DFT results

At the r2SCAN level, monoclinic Ni4Pd4Fe (space group C2/m) (biaxial ε∥ = -1%, (100) plane) shows a net spin moment of 0.9 Bohr magnetons per atom.

In experiments on CoRhMnGe (LiMgPdSn-type (Y-type) cubic Heusler, F-43m), the saturation moment per atom is 1.225 μB (5 K, vibrating sample magnetometry up to 50 kOe). At the HSE06 level, cubic CoRhMnGe (space group F-43m) (+2% uniaxial deformation along [111]) shows a net spin moment of 1.3 Bohr magnetons per atom.

At the HSE06 level, orthorhombic Ni3PdPtCo5 (space group Amm2) shows a net spin moment of 1.3 Bohr magnetons per atom.

According to PBEsol+SOC, monoclinic VMgSe2 (space group C2/m) has a net spin moment of 0.0 Bohr magnetons per atom.

According to PBEsol, Hf3NbRu3Co (space group Amm2) has a net spin moment of 0.2 Bohr magnetons per atom.

According to HSE06, MnFeB8 (space group P2/m) has a net spin moment of 0.1 Bohr magnetons per atom.

According to r2SCAN, monoclinic NiPtCo6 (space group C2/m) has a net spin moment of 1.5 Bohr magnetons per atom.

Measurements on unstrained MnB2 (AlB2 type, P6/mmm) find a saturation moment per atom of 0.0633 μB. At the r2SCAN level, AlB2-type MnB2 (under +2.25% shear between [1-100] and [0001]) shows a net spin moment of 0.0 Bohr magnetons per atom.

At the LDA (VWN) level, cubic GaCoRuTa (space group F-43m) (biaxial ε∥ = -1%, (111) plane) shows a net spin moment of 0.2 Bohr magnetons per atom.

At the LDA (VWN) level, cubic SnNiRe (space group P-43m) shows a net spin moment of 0.0 Bohr magnetons per atom.

At the MVS level, hexagonal Co3W (space group P-6m2) shows a net spin moment of 1.2 Bohr magnetons per atom.

In the lab, unstrained SnCo2Ti (L2_1, Fm-3m) shows a saturation moment per atom of 0.482 μB. According to LDA, Heusler SnCo2Ti (space group Fm-3m) (biaxial ε∥ = +3%, (110) plane) has a net spin moment of 0.4 Bohr magnetons per atom.

According to PBEsol, Eu2InBi5 (space group I4/mmm) (remark: not the ground state) has a net spin moment of 1.7 Bohr magnetons per atom.

At the r²SCAN+rVV10 level, LiLa2FeO6 (space group R-3) (-3% biaxial strain in the (11-20) plane, other dimensions held) (remark: not the ground state) shows a net spin moment of 0.3 Bohr magnetons per atom.

At the r2SCAN level, orthorhombic SnAl2Mn3 (space group Cmmm) shows a net spin moment of 1.6 Bohr magnetons per atom.

According to HSE06, trigonal Ir2SrO6 (space group P-31m) (uniaxially strained by +2.25% along [0001], zero transverse strain) has a net spin moment of 0.4 Bohr magnetons per atom.

According to LDA, tetragonal PtCo2FeN (space group P4/mmm) (P = 12 GPa) has a net spin moment of 1.1 Bohr magnetons per atom.

According to PBEsol+U+SOC, zircon VGdO4 has a net spin moment of 1.2 Bohr magnetons per atom.

At the PBEsol level, orthorhombic Co5Cr (space group Cmmm) (remark: doubtful) shows a net spin moment of 0.6 Bohr magnetons per atom.

According to HSE06, monoclinic Mn2Na3AsO6 (space group C2/m) (with the lattice vectors of Na3Mn2SbO6) has a net spin moment of 0.0 Bohr magnetons per atom.

According to HSE06, tetragonal Ni3Rh3Fe (space group I4mm) (with the lattice vectors of FeCo3Ni3) has a net spin moment of 1.2 Bohr magnetons per atom.

According to r²SCAN+rVV10, monoclinic Pt2VMoSe8 (space group P2/m) (remark: doubtful) has a net spin moment of 0.3 Bohr magnetons per atom.

At the v2-sregTM level, trigonal MnNaCs2H6 (space group P-3m1) (biaxial ε∥ = -3%, (0001) plane) shows a net spin moment of 0.2 Bohr magnetons per atom.

According to optB86b-vdW, monoclinic SnV2WS8 (space group P2/m) has a net spin moment of 0.2 Bohr magnetons per atom.

According to HLE17, BaYb2NiO5 (space group Immm) (-0.75% uniaxial strain along [001]) (remark: 4f moments left out) has a net spin moment of 0.2 Bohr magnetons per atom.

According to PBEsol, GdH3 (space group P63/mmc) (-1% biaxial strain in the (0001) plane) has a net spin moment of 1.7 Bohr magnetons per atom.

According to r²SCAN+rVV10, monoclinic VZrS3Se (space group Pm) (uniaxially strained by +1.5% along [010], zero transverse strain) has a net spin moment of 0.2 Bohr magnetons per atom.

At the r2SCAN level, monoclinic VTeS (space group P2/m) (AFM, alternating (001) planes) shows a net spin moment of 0.0 Bohr magnetons per atom.

At the r2SCAN level, monoclinic Mn2GeCl6 (space group C2/m) (with the lattice vectors of Mn2GeBr6) shows a net spin moment of 1.1 Bohr magnetons per atom.

According to PBEsol, orthorhombic AlCu3Ti2 (space group Cmmm) has a net spin moment of 0.2 Bohr magnetons per atom.

According to r²SCAN-L, tetragonal ZnAu2Ti (space group P4/mmm) (with the lattice vectors of TiAu2Al) has a net spin moment of 0.3 Bohr magnetons per atom.

At the PBEsol level, monoclinic VHfO4 (space group C2/m) (biaxial ε∥ = +2.4%, (001) plane) shows a net spin moment of 0.2 Bohr magnetons per atom.